First-principles data

DFT-LDA run on WGeSi in #107, (1 0 0) surface, 6.6 Å thick finished: work function = 5.1 eV
HSE06@PBE run on indium gallium aluminum oxide In2GaAlO6 in #146 finished: calculated largest Eg near the Fermi energy = 3.736 eV, calculated highest occupied to lowest unoccupied eigenvalue gap = 3.736 eV
HSE run on Ge3Si in P63mc, (10-10) surface, 6.9 Å film, hydrogen-capped finished: EA = 3.2 eV
GGA-PBE run on YCBr in #12, atomically thin sheet, 2-layer-thick film finished: DOS within ~0.2 eV of EF = 0.270 states/eV per atom
GGA-PBE run on Ga4P2AsSb in #156, Hg substituting for Ga (next to 1 As and 3 P), 25% Hg substitution finished: lattice constant a = 4.071 angstrom, lattice parameter c = 13.83 angstrom, mean dopant-site bond length (CN = 4) = 2.571 angstrom, ΔV/V (per-atom volumes) = 4.607 %
PET-OMat-S (machine-learned potential) run on half-Heusler lithium zinc arsenide finished: highest zone-center phonon frequency of the computed cell = 362.9 1/cm
WC run on InGaAsSb in #156, +0.5% biaxial strain in the (0001) plane, indexed on the ordered cell finished: DOS within ~0.4 eV of EF = 0.146 states/eV per atom
HSE06@PBE run on MgZn3O4 in P3m1, neutral O vacancy (site 2 of 4), 32-atom cell finished: calculated largest Eg near the Fermi energy = 2.075 eV, calculated highest occupied to lowest unoccupied eigenvalue gap = 2.075 eV [measured: Mg0.25Zn0.75O (alloy, wurtzite, P63mc): band gap 3.8 eV (film, 300 K, optical absorption)]
r²SCAN run on tungsten molybdenum sulfide W2MoS6, atomically thin sheet finished: ionisation energy = 6.0 eV
DFT-LDA run on TiSn2S4Se2 in #156, neutral Se vacancy (next to 3 Ti), 36-atom host supercell, chemical potentials taken from the elemental phases (remark: doubtful: it includes the strain energy of another functional's geometry) finished: formation energy = 2.1 eV
DFT-LDA run on Ta2N in P-3m1, (10-10) surface, 5.4 Å film finished: DOS within ~0.2 eV of EF = 0.988 states/eV per atom
r²SCAN run on RuVCN in #156, W substituting for vanadium (next to 6 N), 1/8 substitution finished: lattice constant a = 2.829 angstrom, lattice parameter c = 10.87 angstrom, mean dopant-site bond length (CN = 6) = 2.084 angstrom, ΔV/V (per-atom volumes) = 1.238 %
PBEsol+D3(BJ) run on strontium digallide in #191, neutral O at an interstitial site, Sr-rich limit, 24-atom supercell (remark: doubtful: it includes the strain energy of another functional's geometry) finished: formation energy = -3.4 eV
GGA-PBE run on Na3As-type sodium phosphide, (0001) surface, 13.2 Å thick finished: surface formation energy = 0.3 J/m²
GGA-PBE run on sodium molybdenum tungsten oxide Na4MoWO8 in #216 finished: ΔHf = -2.1 eV per atom
HSE06@PBE run on cubic diamond (carbon), (1 1 1) surface, 6.2 Å thick hydrogen-passivated film finished: ionisation energy = 4.4 eV